ε-indium(II) selenide, (0001) slab, outermost layer Se, subsurface In, from the bulk band edges; r²SCAN+rVV10; conduction band minimum below the vacuum level: 4.70 eV [experimental value: InSe (layered, R3m): electron affinity = 4.45 eV (few layers)]
LaCuZr2N4 (Cmcm, no. 63), (100) slab, outermost layer LaCuZr2N4, subsurface LaCuZr2N4, from the bulk band edges; DFT-r2SCAN; conduction band minimum below the vacuum level: 2.99 eV
Ho2CF2 (P-3m1, no. 164), (0001) slab, outermost layer F, subsurface Ho, from the bulk band edges; DFT-HSE06 (remark: 4f levels left out); conduction band minimum below the vacuum level: 2.44 eV
Ti2FeNiSb2 (R3m, no. 160), (10-11) slab, outermost layer Sb, subsurface Ti and Ni, from the bulk band edges; DFT-r2SCAN; conduction band minimum below the vacuum level: 3.83 eV
BiCuW2O8 (P-1, no. 2), (001) slab, outermost layer half a layer of Bi, subsurface O, from the bulk band edges; DFT-HSE06; conduction band minimum below the vacuum level: 2.89 eV
SrRuF6 (P-1, no. 2), (01-1) slab, outermost layer F, subsurface F, F and SrRu, from the bulk band edges; DFT-r2SCAN; conduction band minimum below the vacuum level: 6.20 eV
Cu2(PO4)F (C2/c, no. 15), (10-1) slab, outermost layer O, subsurface CuO, from the bulk band edges; DFT-r2SCAN; conduction band minimum below the vacuum level: 5.91 eV
C8H4O4Sn (C2), (20-1) surface, ending in H (out of HC) over HO (out of HCO), C, C (out of HCO), C (out of HC) and C, from the bulk band edges; r²SCAN+rVV10; conduction band minimum below the vacuum level: 3.62 eV
Sr2TmSbO6 (P21/c), (001) surface, ending in 2 O over TmSb, from the bulk band edges; DFT-r2SCAN (remark: 4f levels left out); conduction band minimum below the vacuum level: 1.24 eV
CuTi2O2(PO4)2 (P2_1/c, no. 14), (10-2) slab, outermost layer O, subsurface O and Ti, from the bulk band edges; DFT-HSE06; conduction band minimum below the vacuum level: 4.51 eV
dimagnesium silicate (P-3m1, no. 164), (10-10) slab, outermost layer half a layer of Mg, subsurface 2 O, from the bulk band edges; DFT-r2SCAN; conduction band minimum below the vacuum level: -0.46 eV
6H-carborundum, (10-10) slab, outermost layer half a layer of SiC, subsurface SiC, from the bulk band edges; DFT-r2SCAN; conduction band minimum below the vacuum level: 3.47 eV [experimental value: SiC (6H, P63mc): electron affinity = 3.45 eV]
C24H28B2CaN16O2 (P-1, no. 2), (10-1) slab, outermost layer H, subsurface H and HN, from the bulk band edges; r²SCAN+rVV10; conduction band minimum below the vacuum level: 1.36 eV
Sr3Sc2O6 (I4/mmm, no. 139), (001) slab, outermost layer O, subsurface Sr, from the bulk band edges; DFT-r2SCAN; conduction band minimum below the vacuum level: 1.61 eV
Ba2Si5N8 (Pmn2_1, no. 31), (001) slab, outermost layer Si, subsurface BaN2, from the bulk band edges; DFT-HSE06; conduction band minimum below the vacuum level: -0.83 eV
Mg3BiSb (P3m1, no. 156), (0001) slab, outermost layer half a layer of Mg, subsurface Bi, from the bulk band edges; DFT-HSE06; conduction band minimum below the vacuum level: 3.38 eV
BeB12C2 (R-3m, no. 166), (10-14) slab, outermost layer 3 B, subsurface 3 B and C, from the bulk band edges; DFT-HSE06; conduction band minimum below the vacuum level: 5.13 eV
cubic K2Sn2O3, (100) slab, outermost layer K4O2, subsurface O, from the bulk band edges; DFT-r2SCAN (remark: The ionisation energy lies outside the usual range, so it may be wrong); conduction band minimum below the vacuum level: 0.03 eV
MgMnSi2O6 (C2/c, no. 15), (001) slab, outermost layer O, subsurface O and SiO, from the bulk band edges; r²SCAN+U; conduction band minimum below the vacuum level: 2.15 eV
MgCr2O4 (Fd-3m), (110) surface, ending in half a plane of O over half a plane of Cr, half a plane of O and MgCrO2, from the bulk band edges; r²SCAN+U; conduction band minimum below the vacuum level: 2.61 eV
Ca3Ga2Ge4O14 (C2), (20-1) surface, ending in O over Ca and O, from the bulk band edges; DFT-r2SCAN; conduction band minimum below the vacuum level: 2.67 eV
BaAgSb (P6_3/mmc, no. 194), (10-11) slab, outermost layer half a layer of Ba, subsurface Ag, from the bulk band edges; DFT-HSE06; conduction band minimum below the vacuum level: 1.97 eV
wolframite-type GaTaO4 (P2/c), (011) surface, ending in O over Ga, from the bulk band edges; DFT-r2SCAN; conduction band minimum below the vacuum level: 3.19 eV
CoCl2·H2O (Pna2_1, no. 33), (010) slab, outermost layer H, subsurface O, from the bulk band edges; DFT-HSE06; conduction band minimum below the vacuum level: 3.02 eV
VB2O4 (C2/c), (110) surface, ending in O over B, from the bulk band edges; r²SCAN+U; conduction band minimum below the vacuum level: 1.61 eV
cupric chromite (I4_1/amd, no. 141), (110) slab, outermost layer half a layer of Cu, subsurface 2 O, from the bulk band edges; DFT-r2SCAN; conduction band minimum below the vacuum level: 4.79 eV
Sr2Ca3Sb4 (P2_1/c, no. 14), (100) slab, outermost layer Sb, subsurface Sr, from the bulk band edges; r²SCAN+rVV10; conduction band minimum below the vacuum level: 4.36 eV
TlErS2 (R-3m, no. 166), (0001) slab, outermost layer half a layer of Tl, subsurface S, from the bulk band edges; DFT-HSE06 (remark: 4f levels left out); conduction band minimum below the vacuum level: 2.18 eV
Ca2FeN2 (C2/m, no. 12), (001) slab, outermost layer Ca, subsurface N, from the bulk band edges; DFT-HSE06; conduction band minimum below the vacuum level: 1.50 eV
La2Ti2O7 (P21), (001) surface, ending in O over O, La, O, O and La, from the bulk band edges; DFT-r2SCAN; conduction band minimum below the vacuum level: 3.44 eV
Ba3Ga2N4 (Pnna, no. 52), (111) slab, outermost layer Ga, subsurface Ba, from the bulk band edges; DFT-r2SCAN; conduction band minimum below the vacuum level: -0.01 eV
Rb2Ag(SCN)3 (P2_1/c, no. 14), (001) slab, outermost layer S, subsurface Ag, from the bulk band edges; DFT-r2SCAN; conduction band minimum below the vacuum level: 1.98 eV